Simulation summary

* SnMg3SrN4 in Cm, +1.5% biaxial strain in the (001) plane: r2SCAN+rVV10 average volume per atom 14 Å³ per atom
* SnRh2Cr in I4/mmm, -1% uniaxial strain along [110]: HSE03 average volume per atom 15 Å³ per atom
* Cd3Pt in P4/mmm: LDA average volume per atom 18 Å³ per atom
* w-BN in P63mc, +1.2% uniaxial strain along [1-100]: GFN1-xTB (tight binding) average volume per atom 6 Å³ per atom [observed: unstrained BN (F-43m): volume 5.91 Å³/atom (diffraction)]
* InAg2PdCo in P3m1, +2.4% biaxial strain in the (0001) plane: r²SCAN average volume per atom 19 Å³ per atom
* RuAl2 in I4/mmm, +1.5% uniaxial strain along [001]: HISS average volume per atom 14 Å³ per atom
* hexagonal lithium peroxide in P63/mmc, +0.8% biaxial strain in the (10-10) plane: PET-MAD-S 1.6 (machine-learned potential) average volume per atom 8 Å³ per atom [observed: unstrained LiO (P63/mmc): volume 8.37 Å³/atom (diffraction)]
* ZnCd2MgSe4 in P3m1: PBEsol average volume per atom 26 Å³ per atom
* EuLiSF in P4/nmm: HSE12s average volume per atom 17 Å³ per atom
* CdI2-type hafnium diselenide, at 1 GPa: optB88-vdW average volume per atom 25 Å³ per atom
* AuCd-type PtMo: PBEsol average volume per atom 15 Å³ per atom
* CuIrZr in Cmcm, at 10 GPa: SevenNet-0 (machine-learned potential) average volume per atom 16 Å³ per atom
* GaSn2CuO4 in C2/m, +3% uniaxial strain along [001]: PBEsol average volume per atom 14 Å³ per atom
* MgTe in F-43m: LDA average volume per atom 32 Å³ per atom [observed: MgTe (P63mc): volume 32.42 Å³/atom (diffraction)]
* Sr4Te2BrCl3 in Cm: HSE06+D3(BJ) average volume per atom 31 Å³ per atom
* InB3Sb2As2 in Amm2, -1.5% biaxial strain in the (001) plane: r²SCAN average volume per atom 19 Å³ per atom
* MgZn5S4Se2 in P3m1, -2% biaxial strain in the (0001) plane: MACE-MPA-0 (machine-learned potential) average volume per atom 21 Å³ per atom
* SnZnLi2S2Se2 in C2: ωB97X average volume per atom 23 Å³ per atom
* ZrO2 (zirconia) in P42/nmc: r²SCAN average volume per atom 11 Å³ per atom [observed: volume 11.16 Å³/atom (diffraction)]
* Zn7S2Te5 in R3m: r²SCAN average volume per atom 26 Å³ per atom
* Ni3Zr8Ge in P422: r²SCAN average volume per atom 19 Å³ per atom
* AgCuSn2 in P4/mmm: HSEsol average volume per atom 20 Å³ per atom
* Ga2S3 (gallium(III) sulfide) in Imm2: r²SCAN average volume per atom 22 Å³ per atom [observed: Ga2S3 (Cc): volume 21.34 Å³/atom (294 K, diffraction)]
* Li2RbSbBr6 in R-3, +1.6% biaxial strain in the (0001) plane: HSE06 average volume per atom 36 Å³ per atom